DFT results

Crystal, Symmetry, System, Theory, Remark, Atomic volume [Å³/atom], expt.
sulfur dioxide (SO2), P1, -, rVV10, doubtful: two programs disagree under rVV10, 17.6, "SO2 (Aea2): volume = 18.45 Å³/atom (143 K, diffraction)"
CdCu2S2Se2Ti, C2, -, r2SCAN meta-GGA, -, 21.6, -
LaPdSiSn2, I4mm, -, PET-MAD-S 1.6 (machine-learned potential), -, 22.8, -
Bi2In2Te5, P-3m1, -, rVV10, -, 34.2, -
PtPdSi, F-43m, -, LAK, -, 16.0, -
Ga2N4SnZn, Pmm2, -, optPBE-vdW, -, 13.0, -
AlCaF6, Fm-3m, +0.75% axial strain in the [111] direction, DFT (PBEsol), -, 16.4, -
Au2KRbSSe, Amm2, ε_biax = +0.5% in the (001) plane, r2SCAN+SOC, -, 30.5, -
CoGa2, P4/mmm, -, MACE-MPA-0 (machine-learned potential), -, 14.8, -
Ca2AlTaO6, Fm-3m, -, r2SCAN meta-GGA, -, 11.3, -
Al2Ir, Immm, -, r2SCAN meta-GGA, -, 14.0, -
SbPO4, Cmcm, -, OFR2, -, 13.5, -
AgAlHg2Te4, I-42m, -, OFR2, -, 32.2, -
Mo5Nb, Cmmm, -, r2SCAN meta-GGA, -, 16.0, -
As2ScSi2Zr, P4mm, -, optB86b-vdW, -, 18.2, -
GaNZr2, R3m, -, r2SCAN meta-GGA, -, 16.1, -